Computed values

r2SCAN run on ZnSrBaAs2 (Cmc21, No. 36) finished: mean atomic volume = 28.9 Å3/atom
PBEsol run on Al3Cu2Rh (P-3m1, No. 164) finished: mean atomic volume = 13.0 Å3/atom
r2SCAN run on Ga2O3 (R-3), at 6 GPa finished: mean atomic volume = 9.8 Å3/atom; vs experimental value: Ga2O3 (C2/m) at ambient pressure: volume 10.44 Å³/atom (273 K, diffraction)
r²SCAN+D3(BJ)-ATM run on KNa2BiBr6 (R3) finished: mean atomic volume = 33.0 Å3/atom
r2SCAN run on Pt2Ta (Immm, No. 71) finished: mean atomic volume = 15.8 Å3/atom; vs experimental value: Pt2Ta (Cmcm): volume 15.90 Å³/atom (diffraction)
r²SCAN+D3(BJ) run on Te2Se (R3m, No. 160), (0001) biaxial strain, ε = -1.2% finished: mean atomic volume = 30.4 Å3/atom
GAM run on ZnPd2Hf (P63/mmc, No. 194) finished: mean atomic volume = 17.6 Å3/atom
HSE06 run on Mg7ZnSn4 (P-43m) finished: mean atomic volume = 25.4 Å3/atom
PET-MAD-S 1.6 (machine-learned potential) run on BAl6P6As (R3m) finished: mean atomic volume = 19.6 Å3/atom
r²SCAN+D3(BJ) run on Zr2NbSiC4 (P3m1, No. 156) finished: mean atomic volume = 14.2 Å3/atom
LDA run on InKS2 (R3m, No. 160) finished: mean atomic volume = 22.6 Å3/atom; vs experimental value: InKS2 (C2/c): volume 27.91 Å³/atom (diffraction)
optB88-vdW run on Bi4CaSr3K2Rb2 (Fmm2, No. 42) finished: mean atomic volume = 46.3 Å3/atom
r2SCAN run on SnMgP2 (I-42d, No. 122) finished: mean atomic volume = 24.9 Å3/atom
HSE06 run on GaInN2 (P3m1, No. 156), -3% uniaxial strain parallel to [0001] finished: mean atomic volume = 13.2 Å3/atom
BEEF-vdW run on InSbSeTe2 (C2/m, No. 12) finished: mean atomic volume = 32.7 Å3/atom
HSE06 run on Cd3HgSb4AsP3 (Cm) finished: mean atomic volume = 24.1 Å3/atom
vdW-DF3-opt2 run on Zr2SSeTe2 (P3m1, No. 156) finished: mean atomic volume = 26.8 Å3/atom
HSE06 run on Cu8Ru (I4/mmm, No. 139), at p = 9 GPa finished: mean atomic volume = 11.5 Å3/atom
r²SCAN+rVV10 run on SnMgCd (P4/nmm, No. 129) finished: mean atomic volume = 23.7 Å3/atom
r2SCAN run on Mn2B2Si (Cmmm), -2.4% biaxial strain in the (001) plane finished: mean atomic volume = 8.1 Å3/atom
r2SCAN run on Zr2N (P42/mnm, No. 136) finished: mean atomic volume = 16.1 Å3/atom
PET-MAD-S 1.6 (machine-learned potential) run on HfCs2F6 (Fm-3m, No. 225) finished: mean atomic volume = 21.3 Å3/atom; vs experimental value: HfCs2F6 (P-3m1): volume 19.65 Å³/atom (diffraction)
PET-OMAD-S (machine-learned potential) run on Y2ScGa6 (P6/mmm) finished: mean atomic volume = 19.4 Å3/atom
r²SCAN+rVV10 run on InCd2NaBr6 (R3, No. 146) finished: mean atomic volume = 30.0 Å3/atom
PET-OMAD-S (machine-learned potential) run on BaAs2B2O7 (R32, No. 155) finished: mean atomic volume = 12.9 Å3/atom
r2SCAN run on Ag2Cs2SiC3 (Pmm2, No. 25) finished: mean atomic volume = 33.8 Å3/atom
PBEsol run on ScGa4AlSb6 (P3m1) finished: mean atomic volume = 29.6 Å3/atom
r2SCAN run on Al4Cu2NiPt (Pmmm, No. 47) finished: mean atomic volume = 13.0 Å3/atom
HISS run on NiAs-type NbS (P63/mmc, No. 194) finished: mean atomic volume = 15.2 Å3/atom; vs experimental value: volume 15.42 Å³/atom (diffraction)
r²SCAN-L run on HgNiYGe2 (I-4m2, No. 119), (001) biaxial strain, ε = +0.75% finished: mean atomic volume = 19.0 Å3/atom
HISS run on SrMgCu (P4/nmm) finished: mean atomic volume = 27.6 Å3/atom
r2SCAN run on VKOBr3Cl (P1, No. 1), (001) biaxial strain, ε = +1.5% finished: mean atomic volume = 27.6 Å3/atom